intermetallic LiIn₃ (Pm-3m, No. 221) / r2SCAN+rVV10 / formation energy -0.2 eV/atom
LiZn3BO5 (P21) / DFT-r2SCAN / density 4.92 g/cm³ / cohesive energy 4.62 eV/atom
potassium vanadium tungsten oxide (KVWO₆) (P4₁, No. 76) / DFT-HSE06 / theoretical least direct gap 3.96 eV
Ba₂Sr₄N₃H₃ (C2/m, No. 12) / r2SCAN+rVV10 / formation energy -0.8 eV/atom
NbOF₃ (Fmmm, No. 69) / mBJ / theoretical excess of the least direct gap over the band gap in mBJ 0.06 eV
cesium barium fluoride (Cs₂BaF₄) (I4/mmm, No. 139) / r2SCAN+rVV10 / net magnetic moment 0.0 μB/atom
BiInTe3 (P21/m) / r2SCAN+rVV10 / net magnetic moment 0.0 μB/atom
FeGeSe₂ (Pmn2₁, No. 31) / DFT-r2SCAN / largest atomic moment 3.10 μB / magnetisation 0.00 T / lead of parallel spins over the best other order -278.1 meV per magnetic atom
cesium tin bismuth arsenide (Cs₂SnBiAs) (Pbam, No. 55) / DFT-r2SCAN / volume 46 Å³/atom
sodium actinium telluride (NaAcTe₂) (R-3m, No. 166) / DFT-HSE06 / volume 37 Å³/atom
In₂(CN₂)₃ (R-3c, No. 167) / r2SCAN, of the electrons alone, at long wavelengths / refractive index 1.953 / birefringence 0.583
C40 TaSi₂ (P6₂22, No. 180) / r2SCAN, from the Fermi surface / mean plasma frequency 3.65 eV; vs experiment: plasma energy 2.6 eV (Drude fit to optical constants)
BaSi2 (P4332) / PBEsol, at 300 K with vibrations / volume at 300 K with vibrations by PBEsol 24.97 Å³ per atom; vs experiment: BaSi2 (P-3m1): volume 25.20 Å³/atom (diffraction)
RbTl₃(TeO₃)₂ (P2₁, No. 4) / r2SCAN+rVV10 / volume 20 Å³/atom
Li2Pd (I4/mcm) / DFT-r2SCAN / formation energy -0.3 eV/atom
barium zinc sulfide (Ba₂ZnS₃) (Pnma, No. 62) / DFT-r2SCAN / density 4.49 g/cm³ / energy above competing phases -15 meV/atom / cohesive energy 4.35 eV/atom; vs experiment: density 4.52 g/cm³ (orthorhombic, calculated from lattice parameters)
Bi2O2(TeO3) (Cm) / r2SCAN+rVV10 (remark: without LO-TO splitting) / highest zone-center phonon frequency 766 cm-1; vs experiment: Bi2O2(TeO3) (Aem2): highest zone-centre phonon 762 cm⁻¹ (nanostructure, 20 nm, Raman)
scandium rhodium germanide (ScRh₅Ge₃) (P6₃/m, No. 176) / DFT-r2SCAN / net magnetic moment 0.0 μB/atom
LaIO4 (C2221) / r2SCAN+rVV10 / net magnetic moment 0.0 μB/atom
SrZr(BO₃)₂ (R-3, No. 148), temperature: 300 / Boltzmann equation in PET-OMat, on a structure that the potential relaxed and DFT didn't / share of the lattice thermal conductivity that is tunnelling between modes at 300 K by the Boltzmann equation in a learned potential 8 % / share of the heat-carrying phonons' scattering that is by four-phonon collisions at 300 K by the Boltzmann equation in a learned potential 9 % / free path beyond which half of the heat is carried at 300 K by the Boltzmann equation in a learned potential 19.4 nm
Cs₂TiAs₂O₆ (R-3m, No. 166) / DFT-HSE06 / net magnetic moment 0.0 μB/atom
Rb3CuSi4 (Ama2) / DFT-r2SCAN / volume 32 Å³/atom
intermetallic Rh₃Pb₃Sn₄ (Im-3m, No. 229) / PBEsol, Reuss's bound at 300 K / Reuss bulk modulus at 300 K by PBEsol 93.2 GPa
LiGaH4 (I41/a) / r2SCAN+rVV10 / density 2.35 g/cm³ / energy above competing phases 42 meV/atom / cohesive energy 2.45 eV/atom